{"formula": "Cu2SnHfO4", "sg": "Cm", "xc": "rev-vdW-DF2", "volume [Å^3/atom]": 13.6}
{"formula": "ordered Sc0.5In0.5N", "sg": "R-3m, #166", "case": "+3% isotropic strain within the (10-10) plane", "xc": "PET-OMAD-S+D3(BJ) (machine-learned potential)", "volume [Å^3/atom]": 12.0}
{"formula": "NbS2", "sg": "R3m, #160", "case": "at 8 GPa", "xc": "DFT-LDA", "volume [Å^3/atom]": 16.3}
{"formula": "ordered HgS0.25Se0.25Te0.5", "sg": "P3m1, #156", "xc": "GGA-PBE", "volume [Å^3/atom]": 32.9}
{"formula": "NiSe", "sg": "P6_3mc, #186", "measured": "NiSe (P63/mmc): volume = 15.55 Å³/atom (diffraction)", "xc": "GGA-PBEsol", "volume [Å^3/atom]": 17.9}
{"formula": "MoCuKN2", "sg": "P-4m2, #115", "case": "-0.5% axial strain in the [100] direction", "xc": "vdW-DF2", "volume [Å^3/atom]": 17.7}
{"formula": "AgLiB2C2", "sg": "P-3m1, #164", "xc": "GGA-PBE", "volume [Å^3/atom]": 8.9}
{"formula": "PbHgSSe", "sg": "P63mc", "xc": "DFT-LDA", "volume [Å^3/atom]": 27.4}
{"formula": "SnSi2Ge3", "sg": "I-4m2", "case": "-1.5% biaxial strain in the (001) plane", "xc": "PET-OMAD-S (machine-learned potential)", "volume [Å^3/atom]": 23.1}
{"formula": "ordered GeS0.5Te0.5", "sg": "P4/mmm, #123", "case": "at 3 GPa", "xc": "rVV10", "volume [Å^3/atom]": 23.9}
{"formula": "rhombohedral graphite (C)", "sg": "R-3m", "case": "started as R-3m (form 1)", "measured": "volume = 8.74 Å³/atom (diffraction)", "xc": "r2SCAN+rVV10", "volume [Å^3/atom]": 8.7}
{"formula": "Fe2Mn", "sg": "Cmmm, #65", "case": "+1% isotropic strain within the (001) plane", "xc": "GGA-PBE", "volume [Å^3/atom]": 11.4}